Simulation summary

Ag2SiF6 (space group P-3m1) by hybrid DFT (HSE06) → calculated electronic band gap 4.50 eV
TiAs2O7 (space group C2/c) by hybrid DFT (HSE06) → calculated electronic band gap 4.63 eV
monoclinic K<sub>8</sub>Pb<sub>3</sub>HgCl<sub>16</sub> (space group C2/m) by r2SCAN+rVV10 → calculated electronic band gap 3.04 eV
ZrNCl (space group R-3m) by optB86b-vdW → calculated electronic band gap 1.75 eV [observed: band gap = 2.5 eV]
cubic Pd<sub>2</sub>AuBi (space group Fm-3m) by HSE06 with spin-orbit coupling → calculated electronic band gap 0.00 eV
tetragonal TbNiB<sub>4</sub> (space group I4/mmm) by DFT (r2SCAN) (remark: 4f levels left out) → calculated electronic band gap 0.00 eV
rhombohedral Sr<sub>7</sub>Nb<sub>6</sub>O<sub>21</sub> (space group R-3) by DFT (PBEsol) → calculated electronic band gap 0.00 eV
Pb8HfTi7O24 (space group Pm-3m) by hybrid DFT (HSE06) → calculated electronic band gap 2.80 eV
pyrochlore Y<sub>2</sub>Mn<sub>2</sub>O<sub>7</sub> by hybrid DFT (HSE06) → calculated electronic band gap 2.71 eV
monoclinic sodium trivanadate (space group P2<sub>1</sub>/m) by DD-r2SCANH → calculated electronic band gap 4.31 eV
Mg15HgW8O40 (space group Cm) by r2SCANh → calculated electronic band gap 3.41 eV
NaInSe2 (space group I-42d) by DD-RSH-CAM with spin-orbit coupling → calculated electronic band gap 3.04 eV
tetragonal TiBe<sub>16</sub>Ge<sub>15</sub>As<sub>32</sub> (space group P-4) by r2SCANh → calculated electronic band gap 1.23 eV
Hg2CdTe2Se (space group Cmc21) by hybrid DFT (HSE06) → calculated electronic band gap 0.42 eV
rhombohedral ordered Ga<sub>0.5</sub>Al<sub>0.5</sub>As<sub>0.5</sub>P<sub>0.5</sub> (space group R3m) by hybrid DFT (HSE06) → calculated electronic band gap 1.93 eV
rhombohedral Mg<sub>3</sub>InGaO<sub>6</sub> (space group R3m) by HSEsol → calculated electronic band gap 3.82 eV